L12 TiNi3 (Pm-3m)
functional: HSE06
mean Fermi speed: 2.916 10⁵ m/s

ruthenium germanide (RuGe2) (P4/mmm, #123), with the lattice vectors of RuSi2
functional: PBEsol
remark: doubtful
mean Fermi speed: 3.958 10⁵ m/s

calcium indium antimonide (CaIn2Sb) (P4/mmm, #123), P = 4.5 GPa
functional: PBEsol
remark: doubtful
mean Fermi speed: 7.752 10⁵ m/s

NiAs-type scandium monotelluride (P6_3/mmc, #194)
functional: HSE12s
remark: doubtful
mean Fermi speed: 4.889 10⁵ m/s

rubidium praseodymium selenide (RbPrSe2) (R-3m, #166), P = 1 GPa
functional: mBEEF
mean Fermi speed: 0.573 10⁵ m/s
electron spin polarization in an energy window around E_F: 100 %
maximum local spin moment: 1.952 Bohr magnetons

α-tantalum hemicarbide (P-3m1, #164), ε_biax = +3% in the (11-20) plane, all other strains zero
functional: TASK
remark: doubtful
mean Fermi speed: 4.608 10⁵ m/s

calcium nickel oxide (CaNiO2) (P4/mmm, #123), P = 12 GPa
functional: r2SCAN
mean Fermi speed: 2.234 10⁵ m/s
maximum local spin moment: 0.153 Bohr magnetons

Cu2AuSn (Cmmm), on the lattice of Cu2InSn
functional: LDA (VWN)
remark: doubtful
mean Fermi speed: 8.426 10⁵ m/s

WRhNi2 intermetallic (I4/mmm, #139), -1.5% (100) biaxial strain
functional: MN15-L
mean Fermi speed: 3.537 10⁵ m/s

L12-ordered Fe3Pt, +3% uniaxial deformation along [110]
functional: v2-sregTM
mean Fermi speed: 3.657 10⁵ m/s
electron spin polarization in an energy window around E_F: -64.97 %
maximum local spin moment: 2.878 Bohr magnetons
experiment: unstrained Fe3Pt (Pm-3m): ordered moment 2.7 μB (for Fe)

lead selenide (Pm-3m, #221), P = 4 GPa
functional: r2SCAN
mean Fermi speed: 5.317 10⁵ m/s

BaLa2Ir (R-3m), +1% biaxial strain in the (0001) plane
functional: LDA (VWN)
remark: doubtful
mean Fermi speed: 2.878 10⁵ m/s